Calculated properties

Crystal & Symmetry & Case & measured & Method & Remark & Result \\
\hline
HgInPSe & R3m & gallium-for-indium substitution, 25% Ga-doped & - & HSE & - & a-axis length 4.186 Å; unit-cell edge length c 20.98 Å; mean dopant–neighbour distance over the 4 closest atoms 2.448 Å; atomic volume change ΔΩ/Ω$_{0}$ -2.934 % \\
MgPdGa & - & film with its surfaces parallel to the (10$\bar{1}$0) planes, approximately 8 Å thick, indexed in the unit cell of the ordered structure & - & GGA-PBEsol & - & a-axis length 3.063 Å; unit-cell edge length b 7.367 Å; average nearest-neighbor distance 2.602 Å; z$_{max}$ − z$_{min}$ of the atomic positions 6.507 Å \\
CsCl-type PdCu & - & silicon-for-copper substitution, 25% Si-doped & - & r²SCAN & - & a-axis length 2.977 Å; mean dopant–neighbour distance over the 8 closest atoms 2.578 Å; atomic volume change ΔΩ/Ω$_{0}$ -0.259 % \\
NaCuZrS3 & Cmcm & Co substituting for Cu, 1 in 6 & - & HSE & - & a-axis length 3.701 Å; unit-cell edge length b 13.08 Å; unit-cell edge length c 9.773 Å; mean dopant–neighbour distance over the 4 closest atoms 2.301 Å; atomic volume change ΔΩ/Ω$_{0}$ 0.030 % \\
Ca$_{3}$ZnMnO$_{6}$ & R$\bar{3}$c & gallium-for-zinc substitution, substituted fraction x = 1/4 & - & r²SCAN & not the ground state & a-axis length 9.110 Å; unit-cell edge length c 10.54 Å; mean dopant–neighbour distance over the 6 closest atoms 2.041 Å; atomic volume change ΔΩ/Ω$_{0}$ -0.347 % \\
BaZn$_{2}$Ga$_{6}$ & P4/mmm & - & - & GGA-PBEsol & - & a-axis length 4.758 Å; unit-cell edge length c 7.808 Å \\
Sr$_{4}$P$_{2}$ClBr & P2/m & - & - & HSE & - & a-axis length 7.730 Å; unit-cell edge length b 4.446 Å; unit-cell edge length c 7.703 Å; D$_{calc}$ 3.510 g/cm3; average nearest-neighbor distance 3.071 Å; ∠(a, c) of the conventional cell 109.4 deg \\
TaSnS$_{2}$Se$_{2}$ & P$\bar{1}$ & - & - & r²SCAN+D3(BJ) & - & a-axis length 3.578 Å; unit-cell edge length b 6.623 Å; unit-cell edge length c 7.005 Å; D$_{calc}$ 6.086 g/cm3; average nearest-neighbor distance 2.550 Å; average distance between Ta and its 6 nearest neighbours 2.519 Å \\
GaPb5STe5 & P1 & close pair & - & GGA-PBEsol & - & a-axis length 8.835 Å; unit-cell edge length b 8.917 Å; unit-cell edge length c 11.70 Å; minimum Ga–Ga separation 4.039 Å \\
HfGeS & P4/nmm & - & a = 3.61, c = 7.94 Å, density = 9.09 g/cm³ (tetragonal, X-ray density) & GGA-PBEsol & - & a-axis length 3.585 Å; unit-cell edge length c 7.900 Å; D$_{calc}$ 9.264 g/cm3; average nearest-neighbor distance 2.624 Å; shortest nearest-neighbor distance 2.535 Å \\
stannite-type Cu$_{2}$ZnSiTe$_{4}$ & - & silver-for-silicon substitution, substituted fraction x = 1/5 & - & r²SCAN & - & a-axis length 5.998 Å; unit-cell edge length c 11.89 Å; mean dopant–neighbour distance over the 4 closest atoms 2.712 Å; atomic volume change ΔΩ/Ω$_{0}$ 0.582 % \\
In3Ga3P5As & P3m1 & - & - & r²SCAN & - & a-axis length 4.040 Å; unit-cell edge length c 19.86 Å \\
AlB2-type CrB$_{2}$ & - & - & a = 2.973, c = 3.072 Å (powder, X-ray diffraction) & r²SCAN & - & a-axis length 2.980 Å; unit-cell edge length c 3.054 Å \\
Ca$_{2}$LaAlN & P2/m & iron-for-aluminum substitution, substituted fraction x = 1/6 & - & r²SCAN & - & a-axis length 4.918 Å; unit-cell edge length b 4.926 Å; unit-cell edge length c 5.046 Å; mean dopant–neighbour distance over the 12 closest atoms 3.534 Å; atomic volume change ΔΩ/Ω$_{0}$ -0.259 % \\
Zn3Ta2O8 & C2/c & Sb substituting for Zn (site 2 of 2), 1 in 6 & - & HSE & - & a-axis length 9.045 Å; unit-cell edge length b 8.578 Å; unit-cell edge length c 9.516 Å; mean dopant–neighbour distance over the 4 closest atoms 2.284 Å; atomic volume change ΔΩ/Ω$_{0}$ 3.035 % \\
CdZn$_{3}$O$_{4}$ & Pm & - & - & r²SCAN & - & a-axis length 5.370 Å; unit-cell edge length b 3.304 Å; unit-cell edge length c 5.823 Å \\
SbAuF$_{6}$ & P$\bar{1}$ & - & - & GGA-PBEsol & - & a-axis length 5.353 Å; unit-cell edge length b 5.818 Å; unit-cell edge length c 5.909 Å \\
HfNb$_{2}$Mo & F$\bar{4}$3m & tantalum-for-hafnium substitution, substituted fraction x = 1/8 & - & r²SCAN & - & a-axis length 6.603 Å; mean dopant–neighbour distance over the 8 closest atoms 2.797 Å; atomic volume change ΔΩ/Ω$_{0}$ -0.459 % \\
6R-CaSi$_{2}$ & - & - & a = 3.856, c = 30.643 Å (6R polytype, hexagonal setting, powder X-ray diffraction with LaB6 standard), density = 2.5 g/cm³ (C12) & r²SCAN & - & a-axis length 3.867 Å; unit-cell edge length c 30.39 Å; D$_{calc}$ 2.436 g/cm3; average nearest-neighbor distance 2.607 Å; shortest nearest-neighbor distance 2.376 Å \\
In$_{3}$Al$_{3}$N$_{2}$As$_{4}$ & P3m1 & - & - & r²SCAN & - & a-axis length 3.896 Å; unit-cell edge length c 19.17 Å \\
Y$_{2}$AgSn & P4/mmm & - & - & r²SCAN & - & a-axis length 5.045 Å; unit-cell edge length c 3.980 Å \\
YMn2O6 & P-31m & Zn substituting for Mn, 1 in 6 & - & r²SCAN & - & a-axis length 4.928 Å; unit-cell edge length c 4.834 Å; mean dopant–neighbour distance over the 6 closest atoms 1.990 Å; atomic volume change ΔΩ/Ω$_{0}$ 1.112 % \\
Ga2AlAsSb2 & C222 & - & - & r²SCAN & - & a-axis length 5.993 Å; unit-cell edge length b 17.92 Å; unit-cell edge length c 5.997 Å \\
Au$_{3}$CuSn$_{4}$ & P$\bar{3}$m1 & indium-for-tin substitution (site 1 of 4), substituted fraction x = 1/24 & - & r²SCAN & - & a-axis length 4.302 Å; unit-cell edge length c 21.74 Å; mean dopant–neighbour distance over the 6 closest atoms 2.811 Å; atomic volume change ΔΩ/Ω$_{0}$ -0.193 % \\
Mg$_{5}$Cu & - & film with its surfaces parallel to the (10$\bar{1}$0) planes, approximately 9 Å in thickness, {11-20}-oriented with respect to the parent hexagonal axes & - & GGA-PBEsol & - & a-axis length 4.819 Å; unit-cell edge length b 5.299 Å; average nearest-neighbor distance 2.906 Å; z$_{max}$ − z$_{min}$ of the atomic positions 7.641 Å \\
IrCoNi$_{2}$Al$_{4}$ & R$\bar{3}$m & ruthenium-for-iridium substitution, substituted fraction x = 1/4 & - & r²SCAN & - & a-axis length 4.108 Å; unit-cell edge length c 20.12 Å; mean dopant–neighbour distance over the 14 closest atoms 2.687 Å; atomic volume change ΔΩ/Ω$_{0}$ -0.254 % \\
Sc$_{2}$Al$_{3}$N$_{5}$ & Imm2 & - & - & r²SCAN & - & a-axis length 3.222 Å; unit-cell edge length b 16.71 Å; unit-cell edge length c 4.414 Å \\
rock-salt VN & Fm-3m & - & a = 4.139 Å (powder), density = 6.11 g/cm³ (cubic) & r²SCAN & - & a-axis length 4.106 Å; D$_{calc}$ 6.230 g/cm3; average nearest-neighbor distance 2.053 Å; average distance between V and its 6 nearest neighbours 2.053 Å \\
L10 NiPt & P4/mmm & - & - & GGA-PBEsol & - & a-axis length 2.682 Å; unit-cell edge length c 3.567 Å \\
CuSbSe & P2$_{1}$3 & arsenic-for-antimony substitution, substituted fraction x = 1/8 & - & r²SCAN & - & a-axis length 6.273 Å; mean dopant–neighbour distance over the 4 closest atoms 2.493 Å; atomic volume change ΔΩ/Ω$_{0}$ -1.473 % \\
Cu$_{2}$HgSiSTe$_{3}$ & Cm & - & - & r²SCAN & - & a-axis length 8.463 Å; unit-cell edge length b 8.514 Å; unit-cell edge length c 7.037 Å \\
Ca$_{2}$Ag & I4/mcm & - & - & r²SCAN & - & a-axis length 7.480 Å; unit-cell edge length c 6.663 Å; D$_{calc}$ 3.350 g/cm3; average nearest-neighbor distance 3.222 Å; shortest nearest-neighbor distance 3.222 Å \\